DFT results

compound & space group & theory & volume per atom [Å^3/atom] & measured \\
\hline
triclinic Ga24In8O47Te & P1, no. 1 & DFT-HSE06 & 11.7 & - \\
calcite-type InBO3 & R-3c & r2SCAN+rVV10 & 10.4 & volume 10.36 Å³/atom (296 K, diffraction) \\
Mg4RuO5 & C2/m & DFT-r2SCAN & 9.5 & - \\
ZrPd2 & P6222 & r2SCAN+rVV10 & 16.9 & - \\
PaPt2In & Amm2 & DFT-r2SCAN & 20.6 & - \\
trigonal Be2TaYSi2 & P-3m1, no. 164 & DFT-r2SCAN & 14.8 & - \\
α-PbO2-type GeO2 & Pbcn, no. 60 & r2SCAN+rVV10 & 9.1 & GeO2 (P42/mnm): volume 9.22 Å³/atom (diffraction) \\
orthorhombic SnIrRh2MgGe & Pnma, no. 62 & DFT-r2SCAN & 16.4 & - \\
rhombohedral Rh3Mg2Sb2 & R3m, no. 160 & r2SCAN+rVV10 & 17.1 & - \\
tetragonal AlY2CaO5Cl & P4/nmm, no. 129 & r2SCAN+rVV10 & 13.4 & - \\
orthorhombic TiO7N2 & I212121, no. 24 & r2SCAN+U+rVV10 & 12.5 & - \\
tetragonal ordered BaZr0.75Ti0.25O3 & P4/mmm, no. 123 & DFT-HSE06 & 14.2 & - \\
orthorhombic Lu6Ba4O13 & Iba2, no. 45 & DFT-r2SCAN & 16.6 & - \\
trigonal Zr6O2N & P-31m, no. 162 & DFT-r2SCAN & 15.9 & - \\
monoclinic Zr2GeSeS4 & P21/m, no. 11 & DFT-HSE06 & 26.3 & - \\
tetragonal HgMnHf & P4/nmm, no. 129 & DFT-r2SCAN & 18.9 & - \\
angelellite (Fe4O11As2) & - & DFT-r2SCAN & 11.2 & volume 11.08 Å³/atom (diffraction) \\
CuSbAs2 & I-42d & r2SCAN+rVV10 & 23.9 & - \\
orthorhombic Ni3Sb & Pmmn, no. 59 & DFT-r2SCAN & 12.5 & volume 13.02 Å³/atom (diffraction) \\
Ag7PdF4 & P2/m & DFT-r2SCAN & 14.7 & - \\
tetragonal Al3CuCsSi & P4/nmm, no. 129 & r2SCAN+rVV10 & 21.5 & - \\
orthorhombic MgLi2Br4 & Fmmm, no. 69 & r2SCAN+rVV10 & 22.9 & - \\
tetragonal HfBa2O4 & I4/mmm, no. 139 & DFT-r2SCAN & 16.7 & - \\
tetragonal Ga2AuTi & P4/mmm, no. 123 & DFT-r2SCAN & 15.9 & - \\
Cs2PbHf2O6 & R3 & DFT-r2SCAN & 19.5 & - \\
orthorhombic CdMg2Cs2S4 & Ibam, no. 72 & r2SCAN+rVV10 & 28.0 & - \\
monoclinic W15Li13N28 & C2/m, no. 12 & DFT-r2SCAN & 9.5 & - \\
tetragonal Tc8Ti10BaGe2 & P4/nmm, no. 129 & DFT-r2SCAN & 17.6 & - \\
orthorhombic WTiO5 & Pnma, no. 62 & r2SCAN+U & 16.8 & - \\
rhombohedral BaBiBO6Te & R3, no. 146 & DFT-r2SCAN & 16.1 & - \\
hexagonal Na2SiO3 & P63mc, no. 186 & DFT-r2SCAN & 13.2 & Na2SiO3 (Cmc21): volume 12.58 Å³/atom (diffraction) \\
cubic Pb3Sc4 & I-43d, no. 220 & DFT-r2SCAN & 24.8 & - \\